Computed values

PbZr$_{2}$ (Pnma) by DFT (r2SCAN) -> magnetization M 0.00 Bohr magnetons per atom
Fe15Pd44P (P4/m) by DFT (r2SCAN) -> volumetric mass density 10.69 g/cm^3, energy above the convex hull of competing phases 26 meV/atom, E$_{coh}$ 4.39 eV per atom, density of states at the Fermi energy 0.48 per eV per atom
CoNi9 (Cmcm), (010) surface by RPBE -> ΔE$_{ads}$(OH) at the RPBE level -0.11 eV, RPBE adsorption energy of H relative to that of OH -0.30 eV
Al$_{2}$O$_{3}$ (Imma) by hybrid DFT (HSE06) -> mean atomic volume 9.2 Å³ per atom [experiment: Al2O3 (R-3c): volume 8.50 Å³/atom (diffraction)]
Li23Zr12N23 (R3) by DFT (r2SCAN) -> volumetric mass density 4.30 g/cm^3, energy above the convex hull of competing phases 32 meV/atom
FeSi2 (P4/mmm) by DFT (r2SCAN) -> theoretical E$_{gap}$ 0.00 eV [experiment: FeSi2 (β, Cmce): band gap 0.83 eV (single crystal, indirect, p-type, extrapolated to 0 K, exciton binding energy of 12.6 meV assumed, optical absorption)]
Re$_{2}$Ag$_{6}$O$_{8}$TeSe (P2$_{1}$) by HSEsol -> magnetization M 0.00 Bohr magnetons per atom
AuTaS3 (Cmcm) by DFT (r2SCAN) -> formation enthalpy -0.73 eV per atom
SnCuBiO$_{2}$S (P4/nmm) by hybrid DFT (HSE06) -> theoretical minimum direct band gap 1.81 eV, theoretical E$_{gap}$ with SO coupling 1.26 eV
irarsite (IrAsS) (P2$_{1}$3) by hybrid DFT (HSE06) -> formation enthalpy -0.78 eV per atom
ZnKAs (P6$_{3}$/mmc) by hybrid DFT (HSE06) -> theoretical minimum direct band gap 1.16 eV, theoretical E$_{gap}$ with SO coupling 1.06 eV
siliceous ferrierite (SiO$_{2}$) (Immm) by DFT (r2SCAN) -> mean atomic volume 18.8 Å³ per atom [experiment: SiO2 (P3221): volume 12.57 Å³/atom (diffraction)]
ZnCN$_{2}$ (I$\bar{4}$2d) by G0W0@r²SCAN (with r²SCAN's spin-orbit coupling added) -> theoretical G0W0+SOC direct band gap 6.06 eV, theoretical E$_{g}$,dir − E$_{g}$ (G0W0+SOC) 0.43 eV
AsTeSe (C2/m) by r²SCAN+rVV10 -> mean atomic volume 28.2 Å³ per atom
MoMgS$_{4}$(001) surface (C2/m) by band alignment in G0W0 (on r²SCAN's bands) -> ionisation potential of the most stable crystal face from one-shot GW 7.31 eV, EA (G0W0) 5.37 eV
Li2SiSe3 (Cmc21) by hybrid DFT (HSE06) -> theoretical minimum direct band gap 3.47 eV, theoretical E$_{gap}$ with SO coupling 3.21 eV
Sr5V3O13 (P-6) by r²SCAN+rVV10 -> mean atomic volume 15.3 Å³ per atom
InO(OH) (Pmn21) by hybrid DFT (HSE06) -> theoretical E$_{gap}$ 3.56 eV [experiment: optical gap 3.7 eV (at an unstated temperature, by diffuse reflectance, on a powder)]
cubic SnBaO$_{3}$(211) surface by DFT (r2SCAN) -> surface energy per unit area 1.40 J/m²
ScU$_{3}$Sb$_{5}$ (P6$_{3}$/mcm) by r²SCAN+rVV10 -> volumetric mass density 9.73 g/cm^3, energy above the convex hull of competing phases -33 meV/atom, E$_{coh}$ 4.79 eV per atom, density of states at the Fermi energy 0.59 per eV per atom
GaRu$_{3}$Ge$_{2}$ (Cmmm) by DFT (r2SCAN) -> magnetization M 0.00 Bohr magnetons per atom
defect stannite In$_{2}$CdTe$_{4}$ by r²SCAN+rVV10 -> magnetization M 0.00 Bohr magnetons per atom
TeO$_{2}$(100) surface (P2$_{1}$2$_{1}$2$_{1}$) by r²SCAN+rVV10 -> surface energy per unit area 0.55 J/m²
W$_{2}$ZrO$_{8}$ (P2$_{1}$3) by r²SCAN+rVV10 -> volumetric mass density 5.03 g/cm^3, energy above the convex hull of competing phases 87 meV/atom, E$_{coh}$ 6.79 eV per atom [experiment: density 5.08 g/cm³]
CsBaTa3Ru8In2Sn5 (Pmm2) by DFT (r2SCAN) (remark: the magnetic order is undecided) -> magnetization M 0.04 Bohr magnetons per atom
TlO$_{2}$H (P2$_{1}$/c) by hybrid DFT (HSE06) -> theoretical minimum direct band gap 1.16 eV
MoWC$_{2}$(10$\bar{1}$0) surface (P$\bar{6}$m2), slab: large by DFT (r2SCAN) -> H$_{2}$O adsorption energy (r2SCAN) -1.16 eV, NH$_{3}$ adsorption energy (r2SCAN) -1.31 eV, r²SCAN relative adsorption energy ΔΔE_ads(H$_{2}$O − NH$_{3}$) 0.15 eV
Hf$_{3}$Li$_{2}$N$_{4}$ (R$\bar{3}$m) by DFT (r2SCAN) -> volumetric mass density 10.51 g/cm^3, energy above the convex hull of competing phases 40 meV/atom, E$_{coh}$ 6.18 eV per atom, density of states at the Fermi energy 0.21 per eV per atom
monoclinic Na2CoSiO4 by r²SCAN+U -> η$_{OER}$ 0.90 V, ΔG_O* − ΔG_OH* 2.13 eV, OH adsorption free energy 0.43 eV, absolute deviation of ΔG_O − ΔG_OH from 1.6 eV 0.53 eV
AlGaAs$_{2}$ (Pna2$_{1}$), face: (1 0 0) by a search for surface states (r²SCAN) -> theoretical band gap at the surface 1.53 eV
Au$_{3}$PtK$_{2}$ (R$\bar{3}$m) by DFT (r2SCAN) -> G 32 GPa, Young's modulus of elasticity 85 GPa
WTa$_{7}$Si$_{16}$(103) surface (I4/mmm) by DFT (r2SCAN) -> surface energy per unit area 2.13 J/m²